Computed values

[HSE06] Y2NCl3 (space group Pbcn), neutral N vacancy, 24-atom cell: theoretical width of the largest electronic gap close to EF = 2.109 eV, theoretical occupied-unoccupied gap = 0.680 eV, net spin magnetic moment per cell = 1 μB, maximum local spin moment = 0.098 μB
[WC] tetragonal LiHg2AlSe4 (space group I-4, No. 82): theoretical width of the largest electronic gap close to EF = 1.051 eV, theoretical occupied-unoccupied gap = 1.051 eV
[sX-LDA] tetragonal Mg2CdHgTe4 (space group I-4, No. 82), neutral Te self-interstitial (Te_i), simulation box of 32 atoms: theoretical width of the largest electronic gap close to EF = 0.897 eV, theoretical occupied-unoccupied gap = 0.897 eV
[HSE06] GaAl5As3Sb3 (space group Pm), neutral As-on-Al antisite (site 3 of 5), 48-atom cell: theoretical width of the largest electronic gap close to EF = 0.857 eV, theoretical occupied-unoccupied gap = 0.857 eV
[DD-RSH-CAM] tetragonal BaYF5 (space group P4/mmm, No. 123), Gd at the Y position (Gd_Y), sublattice concentration 1/4: theoretical width of the largest electronic gap close to EF = 11.91 eV, theoretical occupied-unoccupied gap = 11.91 eV, net spin magnetic moment per cell = 7 μB, maximum local spin moment = 6.915 μB
[HSE06] Ag2CO3 (space group P21/m): theoretical width of the largest electronic gap close to EF = 1.904 eV, theoretical occupied-unoccupied gap = 1.904 eV; vs measured: band gap 2.5 eV (monoclinic)
[r²SCANh] rhombohedral MgPdF6 (space group R-3, No. 148), Be at the Mg position (Be_Mg), sublattice concentration 1/4: theoretical width of the largest electronic gap close to EF = 3.322 eV, theoretical occupied-unoccupied gap = 3.322 eV
[r2SCAN] monoclinic LiCoPO4 (space group C2/c, No. 15), neutral O monovacancy (V_O) (3-fold site), simulation box of 42 atoms: theoretical width of the largest electronic gap close to EF = 1.254 eV, theoretical occupied-unoccupied gap = 1.254 eV; vs measured: undoped LiCoPO4 (Pnma): optical gap 4.6 eV (powder, main absorption edge in diffuse reflectance)
[HSE06+D3(BJ)] orthorhombic Mg3Zn5O8 (space group Fmm2, No. 42), Au at the Mg position (Au_Mg) (site 2 of 2), sublattice concentration 1/6: theoretical width of the largest electronic gap close to EF = 1.570 eV, theoretical occupied-unoccupied gap = 1.570 eV, net spin magnetic moment per cell = 1 μB, maximum local spin moment = 0.501 μB
[HSEsol] NbCl3Br (space group C2/m), neutral Xe interstitial, 30-atom cell: theoretical width of the largest electronic gap close to EF = 1.739 eV, theoretical occupied-unoccupied gap = 1.739 eV
[r2SCAN] tavorite LiCoSO4F, neutral H at an interstitial site (H_i), simulation box of 32 atoms: theoretical width of the largest electronic gap close to EF = 1.410 eV, theoretical occupied-unoccupied gap = 0.000 eV
[HSE06+D3(BJ)] ZrPtS3Se (space group P3m1): theoretical width of the largest electronic gap close to EF = 0.875 eV, theoretical occupied-unoccupied gap = 0.875 eV